First-principles data

Q: What does GGA-PBEsol give for GeH (P42/mmc)?
A: The volume is 11.6 A^3/atom.

In the lab, NbN (P-6m2) shows a volume of 10.44 Å³/atom (diffraction).
Task: estimate the GGA-PBE result for WC-type NbN (P-6m2).
Answer: volume 10.9 A^3/atom

Task: estimate the rSCAN result for Sc₂PBr (P4/mmm, no. 123) (at p = 8 GPa).
Answer: volume 17.3 A^3/atom

Task: estimate the Tersoff (force field) result for ordered Ge₀.₂₅Si₀.₇₅ (Pmn2₁, no. 31) (-1.5% (010) biaxial strain).
Answer: volume 20.2 A^3/atom

Q: What does PET-MAD-S 1.6 (machine-learned potential) give for Nb3CN2 (P-3m1) (+1.2% biaxial strain in the (0001) plane)?
A: The volume is 11.2 A^3/atom.

Q: What does r²SCAN give for Al₂NP (P3m1, no. 156)?
A: The volume is 15.0 A^3/atom.

Task: estimate the GGA-PBEsol result for HfZrS4 (P-4m2).
Answer: volume 19.8 A^3/atom

As measured, SnS (Fm-3m) has a volume of 24.39 Å³/atom (diffraction).
Task: estimate the DFT-LDA result for NaCl-type SnS.
Answer: volume 22.9 A^3/atom

Q: What does GGA-PBE give for TiSiO4 (Cmmm)?
A: The volume is 9.3 A^3/atom.

Q: What does PBEsol+D3 give for wurtzite-derived MgGeN₂ (-2.25% (001) biaxial strain)?
A: The volume is 11.5 A^3/atom.

Task: estimate the Stillinger-Weber (force field) result for Zn2SSe (P-4m2) (+2.4% biaxial strain in the (110) plane).
Answer: volume 21.9 A^3/atom

Experiment gives Hg (P21/c) a volume of 45.13 Å³/atom (diffraction).
Task: estimate the PET-OMAD-S (machine-learned potential) result for Hg (P6/mmm, no. 191) (remark: doubtful: it relaxed to a cell whose proportions differ from the given one's by over 8%).
Answer: volume 23.9 A^3/atom

Task: estimate the DFT-LDA result for PdAuSn6Bi2 (P2).
Answer: volume 24.9 A^3/atom

Measurements on unstrained TiSi2 (Fddd) find a volume of 14.14 Å³/atom (diffraction).
Task: estimate the SevenNet-0 (machine-learned potential) result for C54 TiSi₂ (Fddd, no. 70) (+2.25% uniaxial strain parallel to [010]).
Answer: volume 14.4 A^3/atom

Task: estimate the GGA-PBEsol result for AlLuO₃ (R3c, no. 161) (+1.6% (0001) biaxial strain).
Answer: volume 10.2 A^3/atom

Task: estimate the GGA-PBE result for ScCsOS (Pmm2, no. 25).
Answer: volume 27.0 A^3/atom

In the lab, unstrained WO3 (P6/mmm) shows a volume of 14.99 Å³/atom (diffraction).
Q: What does PET-OMAD-S (machine-learned potential) give for hexagonal WO₃ (P6/mmm, no. 191) (+2% uniaxial strain parallel to [11̄00])?
A: The volume is 15.3 A^3/atom.

In experiments on HfN (Fm-3m) at ambient pressure, the volume is 11.53 Å³/atom (diffraction).
Task: estimate the GGA-PBEsol result for rocksalt HfN (Fm3̄m, no. 225) (at p = 6 GPa).
Answer: volume 11.1 A^3/atom

Task: estimate the PBE+D3(BJ) result for ordered NbS₁.₅Se₀.₅ (P3m1, no. 156) (P3m1 configuration, 20% heteroatomic pairs).
Answer: volume 19.4 A^3/atom

Experiment gives SiO2 (P3221) a volume of 12.57 Å³/atom (diffraction).
Task: estimate the DFT-LDA result for fluorite-type SiO₂.
Answer: volume 7.8 A^3/atom

Q: What does MACE-MPA-0+D3(BJ) (machine-learned potential) give for PI3 (R-3) (remark: doubtful: it relaxed to a cell whose proportions differ from the given one's by over 8%)?
A: The volume is 33.1 A^3/atom.

Q: What does GGA-PBE give for VNa₃As₂Cl₂ (Fmm2, no. 42) (at p = 0.5 GPa)?
A: The volume is 24.6 A^3/atom.

Q: What does GGA-PBE give for ordered Al₀.₅Ga₁.₅O₃ (Cm, no. 8)?
A: The volume is 10.6 A^3/atom.

Task: estimate the GGA-PBE result for Ta₂YLuO₈ (P2, no. 3).
Answer: volume 12.5 A^3/atom